Computed values

When Mg2MnCdSeTe3 (space group Pm) is calculated with r2SCAN (remark: not the ground state), the magnetic moment per atom is 0.6 μ_B/atom. When HfNaTe₄Ti (space group Cm) (constrained to the NaCrHfTe₄ lattice) is calculated with PBEsol, the magnetic moment per atom is 0.0 μ_B/atom. When Fe₂MnNi₅Pt₂ (space group P4/mmm) (+1% strain applied along the [100] axis) is calculated with r2SCAN, the magnetic moment per atom is 1.3 μ_B/atom. We ran r2SCAN on CoNi (space group P4/nmm) and found that its magnetic moment per atom is 1.3 μ_B/atom. Measurements on CoNi (alloy, Fm-3m) find a saturation moment per atom of 1.235 μB (magnetic induction). We ran LDA on Co6RuNi (space group Pmm2) and found that its magnetic moment per atom is 1.2 μ_B/atom. We ran LDA on Ba₂MnSe₄ (space group Fmmm) (remark: not the ground state) and found that its magnetic moment per atom is 0.0 μ_B/atom. When FeRh₂Te₄ (space group P1̄) is calculated with HISS, the magnetic moment per atom is 0.0 μ_B/atom. When Gd4SnPTe2 (space group P2/m) is calculated with LDA, the magnetic moment per atom is 3.5 μ_B/atom. When GeMnRhRu (space group F4̄3m) is calculated with rMS-RPBEl, the magnetic moment per atom is 1.0 μ_B/atom. We ran PBEsol on VCd3 (space group Pm-3m) (-1.5% uniaxial strain along [110], other dimensions held) (remark: not the ground state; doubtful: the cells may be in different spin or electronic states, so their differences needn't come from the stated change) and found that its magnetic moment per atom is 0.0 μ_B/atom. When CaFeLiO₃ (space group C2) is calculated with r2SCAN0, the magnetic moment per atom is 0.0 μ_B/atom. We ran PBEsol on Co₂Ir₃ (space group I4/mmm) (remark: doubtful: two programs disagree under PBEsol) and found that its magnetic moment per atom is 0.4 μ_B/atom. When double perovskite Ba₂LuO₆Ru (starting from the P1̄ structure) is calculated with SOGGA (remark: not the ground state; doubtful: differences from other cells or methods may come from unequal k-meshes, smearings or other settings), the magnetic moment per atom is 0.3 μ_B/atom. We ran r2SCAN on molybdenum iron boride (space group P4/mbm) and found that its magnetic moment per atom is 0.5 μ_B/atom. We ran HSEsol on Rb2RuF6 (space group P-3m1) and found that its magnetic moment per atom is 0.2 μ_B/atom. When CrF₆Pt (space group P1̄) (antiferromagnetic order between adjacent (001) planes) is calculated with PBEsol (remark: doubtful), the magnetic moment per atom is 0.1 μ_B/atom.